DFT results

orthorhombic CsFeBO3 (space group P212121)
functional: PBE+U
largest spin moment on one atom: 3.740 μB

NaGdS2 (space group R-3m)
functional: PBE
largest spin moment on one atom: 6.924 μB

hexagonal MnNBr (space group P-6m2), 1 GPa
functional: LDA
remark: not the ground state
largest spin moment on one atom: 4.676 μB

orthorhombic Gd3ReO7 (space group Cmcm)
functional: PBE+U
largest spin moment on one atom: 6.850 μB

monoclinic MnSe2O6 (space group P21/c), +3% uniaxial deformation along [001], cell otherwise fixed
functional: r²SCANh
largest spin moment on one atom: 2.916 μB

tetragonal PbRu2SnO6 (space group P4/mmm)
functional: HSE06
largest spin moment on one atom: 1.091 μB

CdCl2-type CoCl2 (space group R-3m), +1.6% uniaxial strain along [11-20]
functional: r²SCAN+rVV10
largest spin moment on one atom: 2.616 μB
experimental value: unstrained CoCl2 (rhombohedral, R-3m): ordered moment = 3.1 μB (for Co, neutron diffraction)

Na3YV2O8 (space group P-3m1)
functional: PBE+U
largest spin moment on one atom: 0.000 μB

FeCl2 (space group C2/m), on the lattice of MnCl2
functional: PBE
largest spin moment on one atom: 3.393 μB
experimental value: unstrained FeCl2 (rhombohedral, R-3m): ordered moment = 4.5 μB (for Fe, neutron diffraction)

monoclinic H2PbRu2As2O10 (space group C2/m)
functional: LDA
remark: not the ground state
largest spin moment on one atom: 0.676 μB

Ca3VO4 (space group Pm-3m)
functional: revPBE
largest spin moment on one atom: 2.541 μB

cubic NiZrF6 (space group Fm-3m)
functional: RPBE
largest spin moment on one atom: 1.737 μB

orthorhombic Mg3FeF8 (space group Cmmm), under +3.6% shear between [010] and [100]
functional: PBEsol
largest spin moment on one atom: 3.555 μB
energy relative to the unstrained cell: 0.758 meV/atom
shear stress: 0.665 GPa

tetragonal manganese gallium selenide (space group I-42m)
functional: HSE06
largest spin moment on one atom: 4.444 μB
experimental value: MnGa2Se4 (I-4): ordered moment = 4.8 μB (for Mn, neutron powder diffraction at 4.2 and 3 K)

CoPS3, sheet
functional: PBE
largest spin moment on one atom: 0.147 μB

tetragonal Cs3CoBr5 (space group I4/mcm)
functional: PBE+U
largest spin moment on one atom: 2.636 μB

cubic Ba2NdPaO6 (space group Fm-3m)
functional: HSE06
largest spin moment on one atom: 2.876 μB

trigonal YCoTeO6 (space group P-31c)
functional: r2SCAN
largest spin moment on one atom: 0.000 μB

IrCuF8 (space group Imm2), -2.25% uniaxial strain along [100]
functional: PBE
largest spin moment on one atom: 1.178 μB

rhombohedral LiAuReCl6 (space group R3)
functional: LDA
largest spin moment on one atom: 0.002 μB

tetragonal ordered Zn0.5Cd0.5CuF4 (space group I422)
functional: PBE
largest spin moment on one atom: 0.706 μB

triclinic KCoSi3O8 (space group P-1)
functional: r2SCAN
largest spin moment on one atom: 3.040 μB

MnC2O6 (space group P21/c)
functional: PBE+D3(BJ)
largest spin moment on one atom: 2.894 μB

Re4Se5Te3 (space group P3m1)
functional: LDA
remark: doubtful
largest spin moment on one atom: 0.001 μB

MoZrTiS6, two-dimensional structure
functional: HSE06
largest spin moment on one atom: 1.803 μB

Ti3VO8 (space group P-4m2)
functional: PBEsol
largest spin moment on one atom: 0.932 μB

rhombohedral Sb2CoFeO6 (space group R3)
functional: PBE
largest spin moment on one atom: 3.742 μB

B2 platinum manganese (space group Pm-3m)
functional: r²SCAN+rVV10
remark: not the ground state
largest spin moment on one atom: 4.105 μB
experimental value: MnPt (P4/mmm): ordered moment = 4.3 μB (for Mn, neutron diffraction)

trigonal Zn2V3O8 (space group P31c)
functional: r2SCAN
largest spin moment on one atom: 1.010 μB

cubic MnGa4 (space group Im-3m), +3% uniaxial deformation along [111], cell otherwise fixed
functional: PBE
largest spin moment on one atom: 1.305 μB
energy relative to the unstrained cell: 7.661 meV/atom
uniaxial stress, positive in tension: 4.579 GPa
experimental value: MnGa4 (Im-3m): ordered moment = 0.8 μB (for Mn, at 1.5 K, by neutron powder diffraction, on a polycrystal)

rhombohedral Ca3FeCoO6 (space group R-3c)
functional: r2SCAN
largest spin moment on one atom: 4.020 μB

orthorhombic Mg3FeSi2O8 (space group Pmc21), (001) in-plane biaxial strain of +2%, no out-of-plane cell relaxation
functional: r2SCAN
largest spin moment on one atom: 3.666 μB
energy relative to the unstrained cell: 8.494 meV/atom
mean in-plane stress, positive in tension: 6.702 GPa